Calculated properties

GaOCl in No. 29 was studied in HSE06+D3, where its cell volume per atom equals 19.6 Å^3/atom.

Within vdW-DF3-opt2, SbOI in No. 129 is found to have a cell volume per atom of 23.2 Å^3/atom.

LiSr2Sn3 intermetallic in No. 191 was studied in r2SCAN+rVV10, where its cell volume per atom equals 30.2 Å^3/atom.

sodium tin arsenide (NaSnAs) in No. 186 was studied in r2SCAN+rVV10, where its cell volume per atom equals 27.2 Å^3/atom.

CaBN in No. 12 was studied in r2SCAN, where its cell volume per atom equals 13.3 Å^3/atom.

cesium magnesium antimonide (CsMgSb) in No. 194 was studied in r2SCAN+rVV10, where its cell volume per atom equals 40.3 Å^3/atom.

Ra2GaPN4 in No. 82 was studied in r2SCAN, where its cell volume per atom equals 15.7 Å^3/atom.

CsAsO2 in No. 7 was studied in r2SCAN, where its cell volume per atom equals 22.9 Å^3/atom.

lithium iridium carbide (Li2IrC) in No. 191 was studied in r2SCAN+rVV10, where its cell volume per atom equals 12.2 Å^3/atom.

Within r2SCAN+rVV10, Na6HCl3 in P4mm is found to have a cell volume per atom of 23.5 Å^3/atom.

Within r2SCAN+rVV10, PbBrCl in P4/nmm is found to have a cell volume per atom of 30.4 Å^3/atom.

praseodymium platinum antimonide (PrPtSb) in No. 186 was studied in r2SCAN, where its cell volume per atom equals 24.8 Å^3/atom.

Within rev-vdW-DF2, InAlTe2 in I4/mcm is found to have a cell volume per atom of 30.4 Å^3/atom.

LiHfCu4 intermetallic in No. 216 was studied in r2SCAN, where its cell volume per atom equals 13.6 Å^3/atom.

potassium silver niobium sulfide (KAg2NbS4) in No. 121 was studied in PBE, where its cell volume per atom equals 26.1 Å^3/atom.

Within PBEsol, magnesium tantalum cadmium carbide (Mg6Ta2CdC) in No. 164 is found to have a cell volume per atom of 19.1 Å^3/atom.

Within r2SCAN+rVV10, stannite Cu2HgGeS4 in No. 121 is found to have a cell volume per atom of 19.6 Å^3/atom. In the lab, it shows a volume of 19.84 Å³/atom (diffraction).

Within r2SCAN+rVV10, ordered K0.525Na0.475Cl in No. 44 is found to have a cell volume per atom of 26.4 Å^3/atom.

thallium indium iodide (TlInI2) in No. 38 was studied in r2SCAN+rVV10, where its cell volume per atom equals 37.5 Å^3/atom.

BeB2CN4 in No. 8 was studied in r2SCAN+rVV10, where its cell volume per atom equals 8.8 Å^3/atom.

Within r2SCAN, ordered CuPSe0.5S0.5 in No. 11 is found to have a cell volume per atom of 18.3 Å^3/atom.

MoGeSi in No. 129 was studied in r2SCAN, where its cell volume per atom equals 15.0 Å^3/atom.

Within rev-vdW-DF2, BaHSCl in No. 12 is found to have a cell volume per atom of 27.4 Å^3/atom.

BiClF2 in No. 8 was studied in vdW-DF-cx, where its cell volume per atom equals 20.6 Å^3/atom.